Simulation summary

SrFe2P4O14 in P-1, triclinic
functional: r2SCAN+U+rVV10
shear modulus μ: 47 GPa
E-modulus: 118 GPa

InGeSe in R-3m, rhombohedral
functional: hybrid DFT (HSE06)
magnetic moment per atom: 0.0 μB/atom

Pd7Li in Fm-3m, cubic
functional: DFT (r2SCAN)
remark: the magnetic order is undecided
magnetic moment per atom: 0.2 μB/atom

NiV9O15 in P-1, (01-2) surface
functional: r2SCAN+rVV10
work function φ: 4.0 eV

SrRh6Sb4 in P-6m2, neutral Sb vacancy, Sb-rich
functional: DFT (r2SCAN)
energy of formation: 2.9 eV

MoCaSr2O6 in P2_1/c, monoclinic
functional: DFT (r2SCAN)
theoretical density: 4.90 g cm⁻³
ΔE vs. competing phases: -21 meV/atom
crystal binding energy relative to isolated atoms: 5.77 eV atom⁻¹

sigma-AlTa2, ion: Ta, by: vacancy, directions: 1
functional: r2SCAN (on a learned potential's structures, which DFT didn't relax again where its forces were small, with any size correction from that potential's own relaxations)
remark: here with no correction for the supercell's size
migration energy for vacancy-mediated Ta diffusion along the most favorable pathway: 1.04 eV

Zr2YN3 in P-3m1, trigonal, (01-12) slab
functional: r2SCAN+rVV10
surface energy: 1.7 J/m²

InS in I4/mcm
functional: r2SCAN+rVV10
computed smallest valence-to-conduction band separation at the same k-point: 0.30 eV
experimental value: InS (Pnnm): smallest direct gap 2.44 eV (single crystal, 300 K, optical measurements)

Zn4Ni2Ti5 in I4/mmm, tetragonal
functional: DFT (r2SCAN)
remark: the magnetic order is undecided
magnetic moment per atom: 0.1 μB/atom

AuSiP in R3m, rhombohedral
functional: DFT (r2SCAN)
theoretical density: 6.98 g cm⁻³
ΔE vs. competing phases: -115 meV/atom
crystal binding energy relative to isolated atoms: 4.06 eV atom⁻¹

YLi5S4 in Immm, orthorhombic
functional: hybrid DFT (HSE06)
computed smallest valence-to-conduction band separation at the same k-point: 3.50 eV
computed electronic band gap E_g with SOC included: 3.40 eV